Computed values

Calculations on cubic SrRhAs (space group P2$_{1}$3, No. 198) with HISS yield a N(E) within ~0.4 eV of E$_{F}$ of 0.220 states/eV per atom.
Calculations on a neutral Ge vacancy in BaPd2Ge (space group P63/mmc) (32-atom cell, from the pure elements) with GGA-PBEsol yield an E$_{f}$ of 2.53 eV.
Calculations on cubic ZnCuAl$_{4}$O$_{8}$ (space group F$\bar{4}$3m, No. 216) with AM05 yield a N(E) within ~0.4 eV of E$_{F}$ of 0.247 states/eV per atom, an electron spin polarization in an energy window around E$_{F}$ of -74.91 % and a largest atomic spin magnetic moment of 0.602 μB.
With SevenNet-0+D3(BJ) (machine-learned potential), we obtain for orthorhombic Ba$_{2}$Si (space group Pnma, No. 62) (remark: doubtful: it relaxed to a cell whose proportions differ from the given one's by over 8%) a heat of formation of -0.43 eV per atom. Experimentally, it has a formation enthalpy of -107 kJ/mol (powder, Knudsen effusion vapour pressures).
With r²SCAN, we obtain for Si substituting for O (next to 4 Gd) in Gd2Sn2O7 (space group Fd-3m) (1 in 28) a total spin magnetic moment of the cell of 58 μB and a largest atomic spin magnetic moment of 6.934 μB.
With HSE06, we obtain for a bromine atom occupying an oxygen lattice site (BrO) (next to 1 Te) in gamma-TeO$_{2}$ (space group P2$_{1}$2$_{1}$2$_{1}$, No. 19) (1 of 16 replaced) a calculated energy gap between occupied and unoccupied states of 1.587 eV, a total spin magnetic moment of the cell of 1 μB and a largest atomic spin magnetic moment of 0.535 μB.
With HSE06, we obtain for a cadmium atom occupying a bismuth lattice site (CdBi) in anti-ThCr2Si2-type La$_{2}$BiO$_{2}$ (1 of 5 replaced) a N(E) within ~0.4 eV of E$_{F}$ of 0.189 states/eV per atom.
Calculations on Se substituting for S (site 1 of 4) in Hf2ZrNbS8 (space group P-3m1) (1 in 24) with r2SCAN+SOC (remark: doubtful: it includes the strain energy of another functional's geometry) yield a ΔE$_{sub}$ of 0.46 eV.
Calculations on the (001) surface plane of cubic MgRh$_{4}$Se$_{8}$ (space group F$\bar{4}$3m, No. 216) (10.4 Å thick layer) with r²SCAN yield a vacuum work function of 5.61 eV.
Calculations on Te substituting for As in Fr3Cu3As2 (space group R-3m) (1 in 8) with r²SCAN yield a unit-cell parameter a of 6.480 Å, a lattice parameter c of 21.55 Å, an avg. dopant–NN distance (3 neighbors) of 2.531 Å and a per-atom volume change ΔV/V$_{0}$ of 1.528 %.
Calculations on a vanadium atom occupying a molybdenum lattice site in tetragonal Bi$_{2}$MoO$_{6}$ (space group P4$_{2}$/mnm, No. 136) (1 of 4 replaced) with HSE06 (remark: doubtful: it includes the strain energy of another functional's geometry) yield a ΔE$_{sub}$ of 0.70 eV.
With HSE06, we obtain for the (111) surface plane of cubic Cs$_{2}$ThCl$_{6}$ (space group Fm$\bar{3}$m, No. 225) (6.2 Å thick layer) a surface energy γ of 0.04 J/m2.
Calculations on the (010) surface plane of monoclinic AgTl$_{3}$Te$_{2}$ (space group P2$_{1}$/c, No. 14) (11.1 Å thick layer) with r²SCAN (remark: doubtful: it includes the strain energy of another functional's geometry) yield a surface energy γ of 0.30 J/m2.
Calculations on a sulfur atom occupying a nitrogen lattice site (SN) (site 3 of 6) in trigonal Zr$_{2}$TiNb$_{3}$N$_{6}$ (space group P3m1, No. 156) (1 of 24 replaced) with r²SCAN yield a N(E) within ~0.4 eV of E$_{F}$ of 0.344 states/eV per atom.
Calculations on Na substituting for Cu in Pt7Cu (space group Fm-3m) (1 in 4) with r2SCAN+SOC yield a N(E) within ~0.4 eV of E$_{F}$ of 1.039 states/eV per atom.
With PET-OMat-S (machine-learned potential), we obtain for the (112̄0) surface of hexagonal BaNiO₃ (space group P6₃mc, no. 186) (5.6 Å film) a surface energy γ of 0.85 J/m2.
With GGA-PBEsol, we obtain for a neutral O vacancy in Ba2Mg2Sb2O (space group P63/mmc) (42-atom cell) a calculated energy gap between occupied and unoccupied states of 0.293 eV.
With r²SCAN, we obtain for tetragonal Hf$_{5}$Te$_{4}$ (space group I4/m, No. 87) a N(E) within ~0.4 eV of E$_{F}$ of 0.546 states/eV per atom.
With MACE-MPA-0 (machine-learned potential), we obtain for a neutral Fe-on-Ni antisite (site 6 of 9) in Fe3Co3PdNi9 (space group Pm) (32-atom cell, from the pure elements) an E$_{f}$ of 0.15 eV.
Calculations on monoclinic CdMg$_{2}$S$_{2}$Se (space group Cm, No. 8) with GGA-PBEsol yield a CBM effective mass of 0.18 m₀.
With DD-r2SCANH, we obtain for orthorhombic Ba$_{4}$Se$_{3}$Te (space group Pmmm, No. 47) a calculated electronic band gap of 3.12 eV.
Calculations on an arsenic atom occupying a sulfur lattice site (AsS) (site 1 of 3) in hexagonal Ga$_{2}$S$_{3}$ (space group P6$_{1}$, No. 169) (1 of 18 replaced) with HSE06 (remark: doubtful) yield a calculated energy gap between occupied and unoccupied states of 1.110 eV.
With WC, we obtain for Cu substituting for Si in Si2N2O (space group Cmc21) (1 in 16) a total spin magnetic moment of the cell of 3 μB and a largest atomic spin magnetic moment of 0.840 μB.
Calculations on a neutral vacant antimony site (VSb) (site 3 of 7) in monoclinic Ti$_{4}$GeSb$_{7}$ (space group Pm, No. 6) (simulation box of 24 atoms) with r²SCAN yield a mean radial shift ⟨Δr⟩ of the defect's first neighbours (negative if inward) of 0.046 Å and a largest displacement magnitude among host-lattice atoms of 0.171 Å.